Ti2CBi [Pmmn] | r2SCAN+rVV10 | volume 17.6 A^3/atom
HfOs [Pm-3m] | r2SCAN meta-GGA | volume 17.1 A^3/atom; vs experiment: volume 16.99 Å³/atom (diffraction)
copper germanate [P2_1/c] | r2SCAN meta-GGA | volume 10.2 A^3/atom; vs experiment: CuGeO3 (Pmma): volume 11.98 Å³/atom (diffraction)
GeSiS4 [I-4] | r2SCAN meta-GGA | volume 23.3 A^3/atom
LaSiBO5 [P3_1] | r2SCAN meta-GGA | volume 11.5 A^3/atom; vs experiment: volume 11.33 Å³/atom (diffraction)
Ti0.75Cr0.25Rh3 [Pm-3m], randomly substituted solid solution | r2SCAN meta-GGA | volume 13.8 A^3/atom
MnTi4P6O24 [R-3] | r2SCAN+U | volume 12.8 A^3/atom
CFTSe [I-42m] | r2SCAN meta-GGA | volume 23.0 A^3/atom